| Compound | Symmetry | Case | Method | Remark | Result | measured |
|---|---|---|---|---|---|---|
| trigonal HfSn3S6Se2 | No. 156 | +1.5% biaxial strain in the (10-10) plane | HSE03 | - | calculated band gap 0.93 eV | - |
| delta-Al3Ni2 | - | - | AM05 | - | volume 13.5 Å³/atom | - |
| rhombohedral Hf3Co4Al | No. 166 | on the lattice of Hf3Ru4Al | v2-sregTM | - | density of states within about 0.2 eV of the Fermi level 0.306 states/eV per atom; spin polarisation near the Fermi level 91.05 %; largest spin moment on one atom 1.178 μB | - |
| monoclinic La2Si2O7 | No. 12 | - | HSE06 | - | calculated band gap 6.27 eV | - |
| monoclinic Sc2GeO5 | No. 15 | -2% uniaxial strain along [010] | r2SCAN+rVV10 | doubtful | hole mass (harmonic mean over directions) 2.924 m_e | - |
| rhombohedral NbSn | No. 166 | - | LDA | - | calculated band gap 0.00 eV | - |
| CaIrGa6 | P4/mmm | - | HSE06 | - | density of states within about 0.2 eV of the Fermi level 0.271 states/eV per atom | - |
| HfWCN | P3m1 | - | r2SCAN | - | density 14.18 g/cm³; mean distance to the nearest neighbour 2.218 Å; lattice constant a 3.029 Å; lattice constant c 11.45 Å; mean distance from the W site to its 6 nearest neighbours 2.217 Å | - |
| 4Ha-TaSe2 | - | +5.4% shear strain between [1-100] and [0001] | r2SCAN+D3(BJ) | - | density of states within about 0.4 eV of the Fermi level 0.637 states/eV per atom; energy relative to the unstrained cell 0.454 meV/atom; shear stress -0.291 GPa | - |
| orthorhombic CsNaBi2Ti4O12 | No. 38 | -1% biaxial strain in the (001) plane | HSE06 | - | calculated smallest direct gap 4.171 eV; energy relative to the unstrained cell 1.801 meV/atom; mean in-plane stress, positive in tension -1.897 GPa | - |
| tetragonal Al5N2P2Sb | No. 119 | - | r2SCAN | - | lattice constant a 3.577 Å; lattice constant c 26.42 Å; density 3.406 g/cm³; mean distance to the nearest neighbour 2.144 Å | - |
| tetragonal MnPtCu2 | No. 123 | - | HSE06 | - | calculated band gap 0.00 eV | - |
| C6H10O6 | C2 | - | r2SCAN+D3(BJ) | - | volume 8.7 Å³/atom | volume 9.23 Å³/atom (296 K, diffraction) |
| tetragonal Mg3Co4Ga | No. 123 | - | MACE-MPA-0 (machine-learned potential) | - | formation energy 0.05 eV/atom | - |
| orthorhombic Li3CuI4 | No. 38 | - | r2SCAN | - | electron effective mass 0.29 m_e | - |
| tetragonal Al5As4P | No. 82 | - | HSE06 | - | density 3.461 g/cm³; mean distance to the nearest neighbour 2.416 Å; lattice constant a 8.908 Å; lattice constant c 5.630 Å; mean distance from the P site to its 4 nearest neighbours 2.381 Å | - |